First-principles data

Task: estimate the rVV10 result for monoclinic SnSTe [P2/m, monoclinic].
Answer: atomic volume 29 Å³/atom

Measurements on unstrained BaMoO4 (I41/a) find a volume of 16.67 Å³/atom (298 K, diffraction).
Q: What does HSE06 give for scheelite-type BaMoO4 [I41/a] (-1.5% uniaxial strain along [100])?
A: The atomic volume is 17 Å³/atom.